{"compound": "tetragonal TaW", "space_group": "P4/nmm", "method": "LDA", "DOS near E_F (about ±0.2 eV) [states/eV per atom]": 0.569, "average v_F [10⁵ m/s]": 7.587}
{"compound": "tetragonal MnFeZn4", "space_group": "P4/mmm", "method": "HSE06", "formation energy per atom [eV per atom]": -0.02}
{"compound": "trigonal YAgSeS", "space_group": "P3m1", "system": "+1% biaxial strain in (0001), no Poisson relaxation", "method": "PBEsol", "remark": "without LO-TO splitting", "highest phonon wavenumber at q = 0 (without LO–TO splitting) [cm⁻¹]": 314}
{"compound": "Ga7AlSb8", "space_group": "R3m", "method": "PET-OMAD-S (machine-learned potential)", "volume [Å³/atom]": 28.6}
{"compound": "Mg2YAu2", "space_group": "I4/mmm", "method": "optB88-vdW", "volume [Å³/atom]": 21.4}
{"compound": "rhombohedral Nb2N", "space_group": "R-3m", "method": "r2SCAN", "D_calc [g/cm^3]": 8.134, "⟨d_NN⟩ [angstrom]": 2.178, "a [angstrom]": 3.051, "cell parameter along the c axis [angstrom]": 15.18, "average Nb-site bond length (3 nearest neighbors) [angstrom]": 2.178, "lab value": "Nb2N (phase not stated): density 8.31 g/cm³ (X-ray)"}
{"compound": "orthorhombic Ta3Sn", "space_group": "Cmcm", "method": "HSE06", "volume [Å³/atom]": 18.7, "lab value": "Ta3Sn (Pm-3n): volume 18.36 Å³/atom (diffraction)"}
{"compound": "orthorhombic VWRhPt", "space_group": "Pmmm", "method": "HSE06", "remark": "without LO-TO splitting", "highest phonon wavenumber at q = 0 (without LO–TO splitting) [cm⁻¹]": 244}
{"compound": "orthorhombic Sr4NiPtCu2P4", "space_group": "Imm2", "system": "-1% equibiaxial strain in (001)", "method": "MACE-MPA-0 (machine-learned potential)", "volume [Å³/atom]": 20.8}
{"compound": "rhombohedral In3Te4", "space_group": "R-3m", "system": "+0.5% equibiaxial strain in (0001)", "method": "r2SCAN+D3(BJ)", "remark": "without LO-TO splitting", "highest phonon wavenumber at q = 0 (without LO–TO splitting) [cm⁻¹]": 157}
{"compound": "AgCoSe2", "space_group": "I-42d", "method": "LDA", "total magnetic moment per atom [μB per atom]": 0.00}
{"compound": "CaY2Zn2Au", "space_group": "I4mm", "method": "r2SCAN+D3(BJ)-ATM", "computed band-gap energy [eV]": 0.00}